F substituting for P in MoP [P-6m2] (25% F) was studied in TM, where its DOS near E$_{F}$ (about ±0.4 eV) equals 0.524 states/eV per atom.
A neutral Rh vacancy (site 2 of 2) in MgRh2Ni [I-4m2] (32-atom cell, from the pure elements) was studied in MACE-MPA-0 (machine-learned potential), where its E$_{f}$ equals 1.3 eV.
Within optB88-vdW, neutral V$_{\mathrm{Cu}}$ in CuAu$_{3}$La$_{2}$ [Pmm2] (cell size N$_{atoms}$ = 24) is found to have a DOS near E$_{F}$ (about ±0.4 eV) of 0.719 states/eV per atom.
WSr$_{2}$O$_{5}$ [C2] was studied in DD-PBE0, where its theoretical bandgap equals 6.3 eV. When WSr2O5 (Pna21) is measured, the band gap is 4.0 eV (powder, UV-vis diffuse reflectance).
Within PBEsol, the (001) face of CrSr$_{2}$N$_{3}$ [P$\bar{1}$] (film thickness 6.0 Å) is found to have a CBM depth below vacuum of 2.1 eV.
Within OFR2, Co$_{2}$RuScC [P4/mmm] is found to have a magnetic moment per atom of 0.2 μ_B/atom.
Sn$_{\mathrm{Ga}}$ (site 3 of 3) in Ga$_{3}$La [C2/m] (site fraction 1/24) was studied in PBEsol, where its substitutional energy equals 0.6 eV.
Ga$_{\mathrm{In}}$ in In$_{2}$Hf$_{5}$ [P$\bar{1}$] (site fraction 1/8) was studied in PBEsol, where its substitutional energy equals -0.2 eV.